DFT (PBEsol) gives rock-salt calcium telluride in Fm-3m, No. 225 a Voigt-Reuss-Hill Poisson ratio ν_VRH of 0.240, a polycrystalline longitudinal sound velocity of 4.093 km/s, a polycrystalline shear wave velocity of 2.394 km/s and a Debye temperature Θ_D from the average sound velocity of 251.3 K.

DFT (PBE) predicts that cubic perovskite potassium magnesium fluoride (external pressure of 9 GPa) has a calculated energy gap of 7.60 eV.

DFT-LDA gives cadmium telluride (biaxial ε_∥ = +2%, (001) plane) an E_strained − E_unstrained of 3.349 meV per atom and a direction-averaged in-plane stress σ_ip (positive for tension) of 0.850 GPa.

DFT (PBEsol) gives α-Zr2N2S (external pressure of 8 GPa) a V/N of 13.7 Å^3/atom. Experiment gives Zr2N2S (P-3m1) at ambient pressure a volume of 14.43 Å³/atom (diffraction).

DFT (PBEsol) predicts that rhombohedral Bi in R-3m (at 2 GPa) (remark: without LO-TO splitting) has a highest-frequency Γ mode without LO–TO splitting of 96 cm⁻¹. Measurements on Bi (rhombohedral, R-3m) at ambient pressure find a highest zone-centre phonon of 100 cm⁻¹ (inelastic neutron scattering).

DFT (PBE) predicts that rock-salt zirconium nitride in Fm-3m, No. 225 has a density of states within about 0.2 eV of the Fermi energy of 0.327 states/eV per atom, a Fermi velocity averaged over the Fermi surface of 10.32 10⁵ m/s, a Drude ħω_p (rms average over x, y and z) of 8.905 eV and a (ρλ)_avg over directions of 6.542 10⁻¹⁶ Ω m². Experimentally, ZrN (Fm-3m) has a plasma energy of 8.08 eV (film, Drude-Lorentz fit to a published dielectric function).

PET-OMAD-S (machine-learned potential) predicts that α-zirconium in P6_3/mmc, No. 194 (external pressure of 1.5 GPa) has an arithmetic mean of the Voigt and Reuss shear moduli of 28.44 GPa, a Hill Young's modulus E_H of 77.36 GPa, a c11 of 125.5 GPa, a c12 of 71.48 GPa, a c13 of 69.89 GPa and a c33 of 162.4 GPa. When Zr (P63/mmc) at ambient pressure is measured, the shear modulus is 36.3 GPa (sound velocities) and the C13 is 65.3 GPa (single crystal, ultrasonic). When Zr (alpha, hcp, P63/mmc) at ambient pressure is measured, the C12 is 72.5 GPa (single crystal, 292.85 K, adiabatic). When Zr (hcp, P63/mmc) at ambient pressure is measured, the C11 is 143.4 GPa (single crystal, 298 K). When Zr (hexagonal, P63/mmc) at ambient pressure is measured, the Young's modulus is 94.5 GPa (298 K) and the C33 is 165 GPa (single crystal, 298 K).

PET-OMat-S (machine-learned potential) gives InAlN2 in R-3m (+1% biaxial strain in the (0001) plane) an E_strained − E_unstrained of 3.104 meV per atom and a direction-averaged in-plane stress σ_ip (positive for tension) of 4.521 GPa.

DFT (PBE) predicts that Ga2AlN3 in I-4m2, No. 119 (biaxial ε_∥ = -0.5%, (001) plane) has a calculated minimum direct band gap of 2.566 eV. As measured, Ga2AlN3 (alloy, P63mc) has a band gap of 4.09 eV (film, photoluminescence peak).

DFT (PBEsol) predicts that CuAu-ordered Ga0.5Al0.5N (biaxial ε_∥ = -0.5%, (001) plane) has a Debye temperature Θ_D from the average sound velocity of 722.6 K.

DFT (PBEsol) predicts that AgCuSn2 in P3m1, No. 156 has a density of states within about 0.2 eV of the Fermi energy of 0.440 states/eV per atom, a Drude ħω_p (rms average over x, y and z) of 8.357 eV, an intraband plasma energy for polarisation parallel to the basal plane of 8.364 eV, a c-axis Drude plasma frequency of 8.343 eV, a (ρλ)_avg over directions of 7.921 10⁻¹⁶ Ω m² and an in-plane ρ_0 × λ (⊥ c) of 7.866 10⁻¹⁶ Ω m².

r2SCAN meta-GGA predicts that fluorite-type lanthanum dihydride (external pressure of 2.5 GPa) has a calculated energy gap of 0.00 eV. Measurements on LaH2 (Fm-3m) at ambient pressure find a band gap of 0 eV (a metal, no gap).

DFT (PBEsol) predicts that CsCl-type IrAl (external pressure of 10 GPa) has an incompressibility of 294 GPa.

HSE03 gives pyrite-type RhSe2 in Pa-3 a calculated energy gap of 0.00 eV. Experimentally, RhSe2 (phase not stated) has an optical gap of 0.6 eV (300 K, direct).

DFT (PBEsol) predicts that ordered Mo0.5W0.5C in P-3m1, No. 164 has a basal-plane ρ_e-ph at room temperature of 24.45 μΩ·cm, an e-ph resistivity at room temperature (I ∥ c) of 23.82 μΩ·cm, an electron-phonon coupling strength λ of 0.432 and an electron mean free path at room temperature of 6.523 nm.

DFT (PBEsol) gives zinc-blende boron phosphide in F-43m, No. 216 (external pressure of 4 GPa) a V/N of 11.3 Å^3/atom. As measured, BP (F-43m) at ambient pressure has a volume of 11.77 Å³/atom (diffraction).

SCAN gives cesium hexachlorogermanate in Fm-3m, No. 225 a calculated energy gap of 2.55 eV.

PET-MAD-S 1.6 (machine-learned potential) predicts that rock-salt yttrium monoselenide (biaxial ε_∥ = +2%, (001) plane) has a V/N of 24.7 Å^3/atom. When unstrained YSe (Fm-3m) is measured, the volume is 23.19 Å³/atom (diffraction).

HSE06@PBE gives 3C-SiC in F-43m (-3.6% biaxial strain in the (001) plane) a calculated energy gap of 1.90 eV. In experiments on unstrained SiC (β, sphalerite, F-43m), the band gap is 2.3 eV (298 K).

DFT (PBE) predicts that InAl2As3 in I-4m2 has a hole conductivity effective mass (directional harmonic mean) of 0.145 m0.

r2SCAN meta-GGA predicts that ordered Ge0.5Si0.5O2 in I-4, No. 82 has a CBM effective mass of 0.54 m0.

HSE06 hybrid DFT predicts that TiPdGe in F-43m, No. 216 has a calculated minimum direct band gap of 2.057 eV.

DFT-LDA predicts that ordered CsI0.25Cl0.75 in Im-3m, No. 229 has a polycrystalline longitudinal sound velocity of 2.870 km/s, a polycrystalline shear wave velocity of 1.638 km/s and a Debye temperature Θ_D from the average sound velocity of 166.1 K.

HSE06 hybrid DFT predicts that matlockite-type PbFBr has a calculated energy gap of 3.54 eV.

DFT (PBE) gives LaAg in Pm-3m, No. 221 a V/N of 28.1 Å^3/atom. Experiment gives LaAg (Pm-3m) a volume of 26.58 Å³/atom (diffraction).

SevenNet-l3i5 (machine-learned potential) gives Ru2RhPt in I4/mmm, No. 139 an arithmetic mean of the Voigt and Reuss shear moduli of 90.42 GPa, a Hill Young's modulus E_H of 244.9 GPa, a c11 of 354.8 GPa, a c12 of 254.7 GPa, a c13 of 229.8 GPa and a c33 of 383.5 GPa.

PBE+D3 predicts that In2BP3 in I-4m2, No. 119 has a frequency of the lowest Γ-point optical mode (negative values denote imaginary frequencies) of 50.11 cm⁻¹.

DFT (PBEsol) gives AgIr3 in Pm-3m, No. 221 a ρ_calc of 19.44 g cm⁻³, an average distance from each atom to its closest neighbor of 2.745 Å, an a of 3.882 Å, a mean bond length at the Ir site for 12-fold coordination of 2.745 Å and a mean bond length at the Ag site for 12-fold coordination of 2.745 Å.

HSE06+D3(BJ) predicts that B4AsN3 in P-43m has a calculated energy gap of 1.54 eV.

DFT (PBEsol) predicts that Heusler LiPd2Ge ([001] axis strained uniaxially by -3%) has a ρ_calc of 9.048 g cm⁻³, an average distance from each atom to its closest neighbor of 2.594 Å, a minimum distance from Ge to its nearest neighbors of 2.594 Å, a longest center-to-vertex distance in the Ge coordination polyhedron of 2.594 Å and an average strain perpendicular to the loading direction of 1.526 %.

GW (G0W0@PBE) gives niobium iron antimonide half-Heusler (external pressure of 12 GPa) a calculated minimum direct band gap of 1.005 eV.

r2SCAN+rVV10 predicts that graphite (C) in P63/mmc (+0.5% biaxial strain in the (0001) plane) has a V/N of 8.8 Å^3/atom. As measured, unstrained C (P63/mmc) has a volume of 8.82 Å³/atom (diffraction).